DFT results

At the GW (G₀W₀@PBE) level, trigonal AlN2Y (space group P3m1, No. 156) ((0001) biaxial strain, ε∥ = +3%, ε⊥ = 0) shows a computed bandgap energy of 2.55 eV.
According to DFT-LDA, tetragonal Si5Sn (space group I-4m2, No. 119) has an elastic Debye temperature θD of 484.5 K.
According to r²SCAN, A15 SiV3 has an a of 4.678 angstrom, a crystal density of 5.870 g cm⁻³, a nearest-neighbor distance averaged over all atoms of 2.408 angstrom, a shortest V–X distance (X in the first shell) of 2.339 angstrom and a longest center-to-vertex distance in the V coordination polyhedron of 2.864 angstrom. Experiment gives SiV3 (Pm-3n) a = 4.726 Å (Cr3Si type, annealed) and a density of 5.67 g/cm³ (A15, fast-neutron irradiated, hydrostatic weighing).
According to HSE06@PBE, antifluorite K2S has a computed direct gap Eg,dir of 3.563 eV.
According to GGA-PBEsol, zinc-blende AsGa (space group F-43m, No. 216) (at p = 6 GPa) has a volume per atom of 21.1 Å^3/atom. In the lab, AsGa (F-43m) at ambient pressure shows a volume of 22.59 Å³/atom (diffraction).
At the GGA-PBEsol level, tetragonal AgCu2Pt (space group I-4m2, No. 119) shows a bulk resistivity at room temperature of 3.4 μΩ cm.
According to PET-OMAD-S (machine-learned potential), RuIr (space group P4/mmm) has an isotropic shear modulus μ (Hill approximation) of 255.1 GPa, a VRH Young's modulus of 613.8 GPa, an elastic stiffness c11 of 706.2 GPa, an elastic stiffness c12 of 131.7 GPa, an elastic stiffness c13 of 200.2 GPa and an elastic stiffness c33 of 625.4 GPa.
According to GGA-PBEsol, tetragonal ordered Cs0.5Rb0.5F (space group P4/mmm, No. 123) has a crystal density of 4.351 g cm⁻³, a nearest-neighbor distance averaged over all atoms of 2.900 angstrom, a Cs–neighbour distance averaged over the 6 closest atoms of 2.903 angstrom and a Rb–neighbour distance averaged over the 6 closest atoms of 2.903 angstrom.
According to PBE+D3(BJ), tiemannite (HgSe) has a volume per atom of 29.6 Å^3/atom. When HgSe (F-43m) is measured, the volume is 28.07 Å³/atom (diffraction).
According to GGA-PBEsol, BaAlGeH (space group P3m1) (-1.6% uniaxial strain along [0001]) has a strain averaged over the two transverse directions of 0.286 %.
At the GW (G₀W₀@LDA) level, T2-MgAl2C2 (space group P-3m1) (at 4 GPa) shows a computed bandgap energy of 2.45 eV.
According to PET-OMAD-S (machine-learned potential), tetragonal AgIr2Ti (space group P4/mmm, No. 123) (lattice fixed to that of TiAgAl2) has a lowest q = 0 optical phonon frequency ν_opt (minus sign if imaginary) of 44.50 1/cm.